Computed values

- nitratine (NaNO₃): MACE-MPA-0 (machine-learned potential) V/N 13 Å3/atom; vs measured: volume = 12.48 Å³/atom (293 K, diffraction)